First-principles data

Compound & Space group & System & Theory & Remark & Volume [Å³/atom] & experiment \\
\hline
KHg2F5 & Immm & - & r²SCAN & - & 15.5 & - \\
Zr4HfAlN6 & C2/m & -1% biaxial strain in the (001) plane & GGA-PBEsol & - & 12.4 & - \\
monoclinic FeNbO4 & P2/c & - & r²SCAN & - & 10.9 & volume = 10.82 Å³/atom (diffraction) \\
PrRhNiGeSb & P4/nmm & - & PET-OMat-S (machine-learned potential) & - & 19.1 & - \\
GeV2C2Sn & I-4m2 & - & r²SCAN & - & 16.3 & - \\
PbCd2ZnSe4 & Cm & - & HSE & - & 29.6 & - \\
PtN2O2 & R-3m & +2.4% uniaxial strain along [1-100] & MACE-MPA-0+D3(BJ) (machine-learned potential) & doubtful: it relaxed to a cell whose proportions differ from the given one's by over 8% & 14.9 & - \\
Zr2S & P63/mmc & at 10 GPa & HSE & - & 18.8 & - \\
Ti3ZrC3 & Cmcm & - & HISS & - & 12.0 & - \\
Y3CoAl3Si2 & P-62m & - & SevenNet-0 (machine-learned potential) & - & 19.1 & - \\
C18H16O4S2 & P21/c & at 4 GPa & LDA & - & 7.8 & C18H16O4S2 (P21/c) at ambient pressure: volume = 10.39 Å³/atom (293 K, diffraction) \\
Pb2YNbO6 & C2/m & +0.8% biaxial strain in the (001) plane & HSE & - & 14.4 & - \\
Hf5Bi4 & I4/m & -0.8% biaxial strain in the (001) plane & GGA-PBEsol & - & 24.9 & - \\
WB4 & Immm & - & r²SCAN & - & 8.5 & WB4 (P63/mmc): volume = 7.42 Å³/atom (diffraction) \\
Ba2ZrSnO6 & P4/mmm & - & rigid-ion Morse (force field) & - & 14.4 & - \\
CsCl-type HfRu & - & - & WC & - & 16.6 & volume = 16.77 Å³/atom (diffraction) \\
Pd3Ag2Sb & Cmmm & - & r²SCAN & - & 16.8 & - \\
CdZnSSe & P63mc & - & WC & - & 23.6 & - \\
Nb2Au3 & I4/mmm & - & r²SCAN & - & 17.4 & - \\
indium vanadate-V & - & +1.6% biaxial strain in the (001) plane & r²SCAN & - & 11.2 & unstrained InVO4 (Cmcm): volume = 13.53 Å³/atom (diffraction) \\
Nb2MoWS6Se2 & P1 & -2% biaxial strain in the (001) plane & r²SCAN+D3(BJ) & - & 18.5 & - \\
Co2Cu4Al & R3m & - & GGA-PBEsol & - & 11.5 & - \\
HgPbSTe & R3m & - & optB88-vdW & - & 36.1 & - \\
Ba3Si4 & Immm & - & r²SCAN & - & 28.5 & - \\